Calculated properties

Q: What does HSEsol give for KLaSn2O6 in Fm-3m?
A: The theoretical band gap is 2.66 eV.

Q: What does r²SCAN+rVV10 give for TaSi4C3Ge2 in R3m?
A: The theoretical band gap is 0.00 eV.

Task: estimate the GGA-PBE result for a 2D sheet of ordered W0.5Mo0.5Te2 (+1.5% uniaxial strain along a shortest lattice vector).
Answer: theoretical band gap 1.02 eV

Task: estimate the HSE06@PBE result for a 2D sheet of Hf3Se5Te (-0.8% uniaxial strain along a shortest lattice vector).
Answer: theoretical band gap 1.12 eV

Q: What does HSE06 hybrid DFT give for C in R-3m (-3% biaxial strain in the (0001) plane)?
A: The theoretical band gap is 0.00 eV.
In the lab, unstrained C (diamond, Fd-3m) shows a band gap of 5.5 eV (bulk).

Q: What does HSE06@PBE give for α-PbO2-type tin(IV) oxide in Pbcn?
A: The theoretical band gap is 3.00 eV.
Experimentally, SnO2 (Pbcn) has a band gap of 3.74 eV (film, optical transmission).

Q: What does HSE06@PBE give for luzonite Al0.25Ga0.75As in P-43m?
A: The theoretical band gap is 1.23 eV.
In experiments on Al0.25Ga0.75As (alloy, F-43m), the band gap is 1.81 eV (film, 300 K, direct, reflectivity).

Q: What does GGA-PBEsol give for SrCaW2Se6 in P4/mmm?
A: The theoretical band gap is 0.00 eV.